compound, space group, system, method, remark, result, experiment
Sc2GeO, P63/mmc, -, MACE-MPA-0 (machine-learned potential), -, formation energy -1.82 eV atom⁻¹, -
Lu3CuO6, P-1, +1% uniaxial strain along [100], DFT-r2SCAN, -, lowest zone-center optical phonon frequency (negative if imaginary) 78.89 1/cm, -
In3As2N, Cmc21, -, r2SCAN+rVV10+SOC, doubtful: the gap is so narrow that the bands may be crossed or inverted, calculated energy gap 0.04 eV, -
HfTaPt4, Pmmm, -, PET-OMat-S (machine-learned potential), -, formation energy -0.92 eV atom⁻¹, -
ordered Si0.25Ge0.75O2, P-4, -1.2% isotropic strain within the (001) plane, r2SCAN50, -, calculated smallest direct gap 10.14 eV; elastic strain energy 0.572 meV atom⁻¹; half-trace of the in-plane stress tensor (compression negative) -0.486 GPa, -
YSc2Al6, P6/mmm, -, r2SCAN+SOC, -, electronic DOS in a window of about ±0.2 eV centered on the Fermi energy 0.371 states/eV per atom, -
LaCuTe2, Pmma, -, DFT-PBEsol, -, formation energy -0.80 eV atom⁻¹, -
wolframite-type gallium orthotantalate, -, -2.4% isotropic strain within the (001) plane, DFT-PBEsol, -, cell volume per atom 10.3 Å3/atom, -
Au2GaBS4, I-4, -, PET-OMat-S (machine-learned potential), -, lowest zone-center optical phonon frequency (negative if imaginary) -27.95 1/cm, -
LiBiTe2, R-3m, -, PET-OMAD-S (machine-learned potential), -, Voigt–Reuss–Hill shear modulus 17.27 GPa; polycrystalline Young's modulus (Hill) 43.65 GPa; elastic modulus C11 59.90 GPa; elastic modulus C12 19.85 GPa; elastic modulus C13 20.72 GPa; elastic modulus C33 39.36 GPa, -
Mg2Pb3S5, R-3m, -, DFT-PBEsol, -, bulk elastic modulus 66 GPa, -
La2Ge2Se, R-3m, -, DFT (LDA), -, lowest zone-center optical phonon frequency (negative if imaginary) 95.87 1/cm, -
CaPdGa2Ge, I4mm, -, DFT-PBEsol, -, formation energy -0.63 eV atom⁻¹, -
Hf2Nb2CN3, Pmmm, -, OFR2, -, electronic DOS in a window of about ±0.2 eV centered on the Fermi energy 0.384 states/eV per atom, -
Sc2Ag3, I4/mmm, -, SevenNet-0 (machine-learned potential), -, lowest zone-center optical phonon frequency (negative if imaginary) 66.23 1/cm, -
Fe2Ni3, I4/mmm, -, PBEsol+SOC, -, net magnetization 1.42 Bohr magnetons per atom, "Fe0.4Ni0.6 (alloy, Fm-3m): saturation moment per atom 1.5 μB (magnetisation)"
FrCsIn2S4, C2, -, TASK, -, direction-averaged hole mass m_h (harmonic mean) 1.795 m0, -
ordered Cs0.25Rb0.25K0.5CdAs, C2/m, -, PET-OMAD-S (machine-learned potential), -, Voigt–Reuss–Hill shear modulus 17.48 GPa; polycrystalline Young's modulus (Hill) 43.33 GPa; maximum phonon frequency at Γ (simulation cell) 199.6 1/cm; mixing enthalpy with respect to P-3m1 RbKCd2As2 and P-3m1 CsKCd2As2 1.805 meV atom⁻¹; polycrystalline Poisson's ratio ν (Hill average) 0.239; longitudinal sound velocity v_l (polycrystalline) 3.314 km s⁻¹, -
SrMgAg2In2, P-3m1, -, PET-MAD-S 1.6 (machine-learned potential), -, Voigt–Reuss–Hill shear modulus 18.56 GPa; polycrystalline Young's modulus (Hill) 49.20 GPa; elastic modulus C11 96.97 GPa; elastic modulus C12 50.73 GPa; elastic modulus C13 23.26 GPa; elastic modulus C33 58.88 GPa, -
Mn2CoAl, F-43m, -3% isotropic strain within the (110) plane, DFT-PBEsol, doubtful, lowest zone-center optical phonon frequency (negative if imaginary) 256.0 1/cm, -
PtS2, R-3m, -1.2% biaxial strain in the (0001) plane, rev-vdW-DF2, -, lattice constant a 3.526 Å; unit-cell parameter c 31.66 Å; volumetric mass density 7.575 g/cc; average nearest-neighbour interatomic distance 2.391 Å; minimum first-shell coordination distance d_min of Pt 2.388 Å; largest Pt–ligand distance in the first coordination shell 2.398 Å, "unstrained PtS2 (hexagonal, P-3m1): density 7.85 g/cm³ (298 K)"
Sr2SnAgN, P4/mmm, -, DFT-HSE06, -, cell volume per atom 24.8 Å3/atom, -
AuPO4 (gold(III) phosphate), I-4, same cell size and shape as AuAsO4, HLE16, -, calculated smallest direct gap 1.208 eV, -
ScCu2YO4, P-3m1, -, rev-vdW-DF2, -, cell volume per atom 14.1 Å3/atom, -